First-principles data

At the r²SCAN level, Os1 Pb1 Sc2 in Fm-3m, no. 225 shows a density of 10.36 g/cm3, a ΔE vs. competing phases of 235 meV atom⁻¹, an atomisation energy per atom of 5.04 eV/atom and a density of states at the Fermi level of 0.50 per eV per atom.

According to GGA-PBEsol, ScTiAs in P4/nmm has a bulk elastic modulus of 118 GPa.

According to HSE06, Cd1 Cu2 O4 Si1 in Pc, no. 7 has a computed band-gap energy of 1.4 eV.

According to r²SCAN, interstitial H (H_{i}) in Al6 Fe1 in Cmcm, no. 63 (remark: in a cell of 14 atoms) has a binding energy Eb of one inserted H atom of -0.59 eV and a relaxation volume Ω_rel of an interstitial hydrogen atom of 2.5 Å3.

According to r²SCAN, Co2 Ga4 Mn1 in R-3m, no. 166 has a density of 8.05 g/cm3, a ΔE vs. competing phases of -7 meV atom⁻¹, an atomisation energy per atom of 3.66 eV/atom and a density of states at the Fermi level of 0.35 per eV per atom.

At the r²SCAN+rVV10, without spin-orbit coupling, averaged at 300 K, over all directions level, LiGeSbSe3 in P21/c shows an average effective mass of holes of 0.46 m₀.

At the r²SCAN+rVV10 level, Ruddlesden-Popper Sr2ZrO4 in I4/mmm shows a volume per atom of 15 Å³ per atom.

According to r²SCAN, Ag1 Pd6 Ta1 in P4/mmm, no. 123 has a bulk elastic modulus of 182 GPa.

At the r²SCAN level, the (121) surface of Ta4Ir in I4/m shows a work function Φ of 4.6 eV.

According to rev-vdW-DF2, Br32 Ca1 Ga8 Ge3 in C2/m, no. 12 has a magnetic moment of 0.0 Bohr magnetons per atom.

At the RPBE level, an Au1 P3 Pr2(111) slab in Pnma, no. 62 shows a ΔE_H (RPBE) of -0.218 eV, an adsorption energy of CO calculated with the RPBE functional of -0.41 eV and an energy of adsorption of H minus that of CO using the Hammer–Hansen–Nørskov revised PBE (RPBE) functional of 0.19 eV.

At the r²SCAN level, a Ca1 Cd1 Pt1(210) slab in Pnma, no. 62 shows a ΔE_O* (r2SCAN) of -0.29 eV, an energy of adsorption of OH (r²SCAN meta-GGA) of -1.17 eV and a difference in adsorption energy (O minus OH) at the r2SCAN level of 0.88 eV.

According to r²SCAN+rVV10, terbium(III) selenide (Tb2Se3) in Pnma, no. 62 (remark: 4f moments left out) has a magnetic moment of 0.0 Bohr magnetons per atom.

According to G0W0 with the Bethe-Salpeter equation (from r²SCAN), magnesium metagermanate ilmenite (remark: estimated for the indirect exciton, with the direct one at 6.81 eV) has a computed optical bandgap at the G0W0/BSE level of 6.67 eV. In experiments on MgGeO3 (Pbca), the optical gap is 5.68 eV (polycrystal, 295 K, diffuse reflectance).

According to HSE06, BaSm2Mo4O16 in C2/c has a formation energy from the elements of -2.5 eV/atom.

According to r²SCAN, against HSE06's band edges, As incorporated on the Se sublattice (As_{Se}) in hexagonal zinc(II) selenide has an acceptor transition level relative to the valence band maximum of 0.71 eV and a deepest defect level measured from the nearest band edge of 0.71 eV.

According to DD-RSH-CAM with spin-orbit coupling, Bi2 In4 S9 in P2_1/m, no. 11 has a computed difference between the lowest direct and fundamental band gaps (E_dir − Eg) in DD-RSH-CAM of 0.06 eV.

At the r²SCAN level, a Cr23C6-type Co23B6(110) slab shows a specific surface energy of 2.6 J/m².

According to r²SCAN+rVV10, In15 S8 Se16 W1 in Cm, no. 8 has an elastic shear modulus of 7 GPa and a modulus of elasticity of 20 GPa.

At the r²SCAN level, the (01-11) surface of Ba3SrTa2O9 in P-3m1 (remark: perhaps lowered by a distortion) shows a specific surface energy of 0.9 J/m².

At the r²SCAN level, B1 In1 Ni1 Rh2 in P4/mmm, no. 123 shows a density of 9.87 g/cm3, a ΔE vs. competing phases of 5 meV atom⁻¹, an atomisation energy per atom of 5.23 eV/atom and a density of states at the Fermi level of 0.11 per eV per atom.

At the r²SCAN level, NiGe53 in F-43m shows a density of 5.30 g/cm3, a ΔE vs. competing phases of 30 meV atom⁻¹, an atomisation energy per atom of 3.87 eV/atom and a density of states at the Fermi level of 0.05 per eV per atom.

According to r²SCAN, Ca2ScNbO6 in P21/c has a volume per atom of 12 Å³ per atom.

According to GGA-PBEsol, a C4 Nb3 Ta1(201) slab in Cmmm, no. 65 has a specific surface energy of 1.7 J/m².